Simulation summary

Task: estimate the r²SCAN result for a sheet of Re2SSe3 (remark: doubtful).
Answer: work function 4.3 eV

Task: estimate the LDA result for CoP6Te2 (P-62m).
Answer: density 4.888 g/cm³, mean distance to the nearest neighbour 2.459 Å, lattice constant a 8.007 Å, lattice constant c 3.059 Å and mean distance from the P site to its first shell of neighbours 2.304 Å

Task: estimate the revTPSS result for SiWO4 (Cmmm) (cell parameters taken from SiGeO4) (remark: doubtful).
Answer: density of states within about 0.2 eV of the Fermi level 0.307 states/eV per atom

Task: estimate the EAM (force field) result for Ag (external pressure of 6 GPa).
Answer: volume 16 Å³/atom
Experiment gives Ag (Fm-3m) at ambient pressure a volume of 16.87 Å³/atom (diffraction).

Task: estimate the LDA result for Pt8GeSi7 (Pm) (remark: doubtful: it includes the strain energy of another functional's geometry).
Answer: formation energy -0.7 eV/atom

Task: estimate the GGA-PBE result for 3C-GeC (uniaxial strain ε = +3.6% along [111]).
Answer: lattice constant a 4.654 Å, density 5.583 g/cm³, mean distance to the nearest neighbour 2.003 Å, shortest distance from C to its first shell of neighbours 2.003 Å, longest distance from C to its first shell of neighbours 2.052 Å and mean transverse strain -0.307 %

Task: estimate the r2SCAN+rVV10 result for Ba2N (R-3m).
Answer: volume 35 Å³/atom
When Ba2N (R-3m) is measured, the volume is 35.03 Å³/atom (293 K, diffraction).

Task: estimate the GGA-PBE result for InAlB2P4 (R3m).
Answer: volume 17 Å³/atom